DFT (LDA) run on HgZnS2 in Cm, uniaxially strained by +3% along [010], zero transverse strain finished: calculated minimum direct band gap = 0.586 eV
HSE06@PBE run on BaCaZr2O6 in P4/mmm finished: calculated minimum direct band gap = 5.138 eV
DFT-PBE run on ScCu2InO4 in P-3m1, +2% biaxial (0001) strain at constant perpendicular cell length finished: calculated minimum direct band gap = 0.853 eV
DFT-PBEsol run on 24R-carborundum in R3m, uniaxial strain ∥ [0001]: +0.75% finished: calculated minimum direct band gap = 2.733 eV; vs expt.: unstrained SiC (3C, F-43m): smallest direct gap 6.0 eV (298 K)
GW (G0W0 from PBE) run on ZrTiO4 (zirconium titanate) in P-4m2, external pressure of 5 GPa finished: calculated minimum direct band gap = 3.980 eV; vs expt.: ZrTiO4 (alloy, Pbcn) at ambient pressure: band gap 3.65 eV (diffuse reflectance at room temperature)
HSE06@PBE run on InGa2P3 in I-4m2, +1.5% biaxial strain in the (110) plane finished: calculated minimum direct band gap = 1.861 eV
HSE06@PBE run on HgMgS2 in P63mc finished: calculated minimum direct band gap = 1.733 eV
HSEsol run on Pb2ZrTiO6 in Pmm2, at 15 GPa finished: calculated minimum direct band gap = 3.473 eV
PBE+D3(BJ) run on Ge3SiO8 in R-3, uniaxial strain ∥ [1-100]: -1.6% finished: calculated minimum direct band gap = 1.671 eV
DFT-PBEsol run on PbTi2SnO6 in P4/mmm, external pressure of 6 GPa finished: calculated minimum direct band gap = 1.154 eV
GW (G0W0 from PBEsol) run on WMoSSe3 in Cm, under +1.8% shear between [010] and [100] (remark: doubtful: the k-points may have missed a band edge, or a crossing of bands) finished: calculated minimum direct band gap = 1.637 eV
PBE0 run on ε-diindium trisulfide, biaxially strained by +0.8% in the (0001) plane finished: calculated minimum direct band gap = 1.999 eV; vs expt.: unstrained In2S3 (β, tetragonal, spinel type, I41/amd): smallest direct gap 2.03 eV
DFT-PBEsol run on Na2TaNbO6 in R3 finished: calculated minimum direct band gap = 2.656 eV
vdW-DF-cx run on Cu4InGa3O8 in P-3m1, biaxially strained by +3% in the (0001) plane finished: calculated minimum direct band gap = 0.844 eV
HSE06@PBE run on In3GaSe4 in P3m1, biaxially strained by -1% in the (0001) plane finished: calculated minimum direct band gap = 1.193 eV
HSE06@PBE run on WMoSeTe3 in P3m1, biaxially strained by -0.75% in the (0001) plane finished: calculated minimum direct band gap = 1.352 eV
PBEsol+D3(BJ) run on AgMg2GaS4 in Pmn21 finished: calculated minimum direct band gap = 2.178 eV
HSE06@PBE run on cubic Cs3Sb in Fm-3m, +2.4% uniaxial strain along [110], other dimensions held finished: calculated minimum direct band gap = 1.801 eV; vs expt.: unstrained Cs3Sb (alloy, Fd-3m): band gap 1.6 eV (300 K)
DFT-PBE run on Pb2GeS2Se in P3m1 finished: calculated minimum direct band gap = 0.502 eV
DFT-PBEsol run on Li7BiO6 in R3 finished: calculated minimum direct band gap = 2.264 eV
GW (G0W0 from LDA) run on rock-salt KCl in Fm-3m finished: calculated minimum direct band gap = 8.047 eV; vs expt.: band gap 8.4 eV (direct)
WC run on RuSi in P213, on the lattice of CoSi finished: calculated minimum direct band gap = 0.271 eV
rVV10 run on MoSSe in P-6m2 finished: calculated minimum direct band gap = 0.666 eV
DFT-HSE06 run on Cs3YBr6 in Fm-3m finished: calculated minimum direct band gap = 5.142 eV